First-principles data

According to r2SCAN meta-GGA, Ni₂Ge₂Se₃S (Fmm2) has a volume per atom of 20.9 A^3/atom.
At the r2SCAN meta-GGA level, Hf₁₅Pb₆C₁₀ (C2/m) shows a volume per atom of 16.8 A^3/atom.
According to r²SCAN+rVV10, Li₂Cr₂O₇ (P-3) has a calculated density of 3.18 g/cc, a signed distance to the hull of all other phases (positive above) of 77 meV atom⁻¹ and a cohesive energy of the solid of 4.72 eV/atom.
According to r2SCAN meta-GGA, BiPtTe (Pca2₁) has a volume per atom of 25.3 A^3/atom.
According to the study of adsorption in HSE06 (starting from r²SCAN+rVV10's structures), NaCuReCl₆(001) (P2₁) (slab: large) has an E_ads of CO (HSE06) of -0.65 eV.
According to HSE06 hybrid DFT, Li4Mg2Bi2Se (P-3m1) has a computed smallest direct band-gap energy E_g,dir of 1.54 eV and a computed E_gap with SO coupling of 0.81 eV.
At the r²SCAN+rVV10 level, Ti₂CBi₂ (P-3m1) shows a shear modulus μ of 33 GPa and a Young's modulus E of 85 GPa.
At the r2SCAN meta-GGA level, Tl₂SrO₄ (Pnma) shows a volume per atom of 14.5 A^3/atom. Experiment gives it a volume of 14.30 Å³/atom (diffraction).
At the r²SCAN+rVV10 level, Mg₄N₂S (Fd-3m) shows a formation energy per atom of -1.17 eV/atom.
At the DD-r²SCANH with spin-orbit coupling level, Zn₃Al₂Sb₂Te₃ (C2) shows a computed band gap of 2.19 eV.
According to r2SCAN meta-GGA, MgSc₂Se₄ (Cmcm) has a formation energy per atom of -1.75 eV/atom.
At the HSE06 hybrid DFT level, chalcopyrite CuGaTe2 (I-42d) shows a formation energy per atom of -0.43 eV/atom. Experimentally, it has a formation enthalpy of -168.2 kJ/mol, or -0.4358 eV/atom.